K3Nd3P4S16 (C2/c): theory against experiment

### Volume
| source | value | notes |
|---|---|---|
| r2SCAN+rVV10 | 26.56 Å³/atom | calculated |
| expt. | 26.52 Å³/atom | 220 K, diffraction |